{"formula": "hexagonal LaZnPb", "sg": "P6_3mc", "xc": "LDA", "calculated E_gap [eV]": 0.00}
{"formula": "orthorhombic yttrium indium oxide (YInO3)", "sg": "Pnma", "xc": "rev-vdW-DF2", "calculated E_gap [eV]": 2.76, "observed": "YInO3 (P63cm): band gap 3.8 eV (powder, diffuse reflectance edge)"}
{"formula": "HfO2", "sg": "Pca21", "case": "-3% uniaxial strain along [010], other dimensions held", "xc": "DD-RSH-CAM", "calculated E_gap [eV]": 7.12, "observed": "unstrained HfO2 (phase not stated): band gap 5.9 eV"}
{"formula": "trigonal MgCd3SeTe3", "sg": "P3m1", "xc": "LAK", "calculated E_gap [eV]": 1.09}
{"formula": "monoclinic Sc3HfNb2P6", "sg": "C2/m", "xc": "PBEsol", "calculated E_gap [eV]": 0.00}
{"formula": "orthorhombic ZnCd4SSe4", "sg": "Imm2", "case": "shear strain of +4.5% between the [100] and [010] directions", "xc": "PBEsol", "calculated E_gap [eV]": 0.56}
{"formula": "tetragonal LiIn2SbS2", "sg": "I-4m2", "xc": "LAK", "calculated E_gap [eV]": 0.57}
{"formula": "tetragonal Mg4Hg3O7", "sg": "I4/mmm", "xc": "AM05", "calculated E_gap [eV]": 0.00}
{"formula": "tetragonal NaLuO2", "sg": "I4_1/amd", "case": "keeping the NaYO2 lattice", "xc": "PBEsol", "calculated E_gap [eV]": 3.53}
{"formula": "ScBiSb2Te6", "sg": "R3m", "xc": "N12-SX", "calculated E_gap [eV]": 0.84}
{"formula": "rhombohedral BaLaTe2", "sg": "R-3m", "case": "(0001) plane strained biaxially by -1%", "xc": "HSE06", "calculated E_gap [eV]": 0.00}
{"formula": "tetragonal dimanganese arsenide (Mn2As)", "sg": "P4/nmm", "xc": "HSE06", "calculated E_gap [eV]": 0.00}
{"formula": "Ag3HF2", "sg": "P-3m1", "xc": "LDA", "calculated E_gap [eV]": 0.00}
{"formula": "fluorite-type iron disilicide", "case": "(111) plane strained biaxially by +1%", "xc": "PBEsol", "calculated E_gap [eV]": 0.00, "observed": "unstrained FeSi2 (β, Cmce): band gap 0.85 eV (direct)"}
{"formula": "monoclinic Ga4AlBN2As4", "sg": "Cm", "xc": "WC", "calculated E_gap [eV]": 0.00}
{"formula": "SrTa2O6", "sg": "P-31m", "xc": "rMS-RPBEl", "calculated E_gap [eV]": 4.63, "observed": "SrTa2O6 (Pnma): band gap 4.4 eV (powder, diffuse-reflection absorption spectroscopy)"}
{"formula": "BaAu2P2", "sg": "I4/mmm", "xc": "AM05", "calculated E_gap [eV]": 0.00}
{"formula": "cubic Nb2CrMn", "sg": "Fm-3m", "case": "-1% axial strain in the [001] direction", "xc": "HSE06", "calculated E_gap [eV]": 0.00}
{"formula": "orthorhombic V2MoO8", "sg": "Cmm2", "case": "(001) plane strained biaxially by -2%", "xc": "HSE06", "calculated E_gap [eV]": 2.47}
{"formula": "AgCa2Br5", "sg": "C2/c", "xc": "M06-SX", "calculated E_gap [eV]": 3.80}
{"formula": "monoclinic La3N2S", "sg": "C2/m", "xc": "r2SCAN", "calculated E_gap [eV]": 0.00}
{"formula": "CdI2-type nickel dioxide", "xc": "LDA+U", "calculated E_gap [eV]": 1.54}
{"formula": "triclinic Mg2Cd2SeS3", "sg": "P1", "xc": "HSE06", "calculated E_gap [eV]": 2.74}
{"formula": "Mg2HfO4", "sg": "C2/m", "xc": "r2SCAN50", "calculated E_gap [eV]": 8.75}
{"formula": "orthorhombic Sb2GeO5", "sg": "Cmc2_1", "xc": "LC-ωPBE", "calculated E_gap [eV]": 8.74}
{"formula": "orthorhombic MnFe2", "sg": "Cmcm", "xc": "HSE06", "calculated E_gap [eV]": 0.00}
{"formula": "orthorhombic Ga2AlNSb2", "sg": "Imm2", "xc": "HSE06", "calculated E_gap [eV]": 0.00}
{"formula": "tetragonal Ta5Pt2", "sg": "I4/mmm", "xc": "r2SCAN+rVV10", "calculated E_gap [eV]": 0.00}
{"formula": "monoclinic LiYCl4", "sg": "C2/m", "xc": "r2SCAN+D3(BJ)", "calculated E_gap [eV]": 4.14}
{"formula": "hexagonal Mg3ZnO4", "sg": "P-6m2", "case": "+3% axial strain in the [11-20] direction", "xc": "r2SCANh", "calculated E_gap [eV]": 3.84}
{"formula": "monoclinic Ca4SeS5", "sg": "Cm", "case": "keeping the Ba4SeS5 lattice", "xc": "r2SCAN", "remark": "doubtful: a control may not isolate what it is meant to, or may not be quite as described", "calculated E_gap [eV]": 2.27}
{"formula": "orthorhombic Ga5BP6", "sg": "Pmm2", "case": "keeping the Ga5BAs6 lattice", "xc": "HSE06", "calculated E_gap [eV]": 1.86}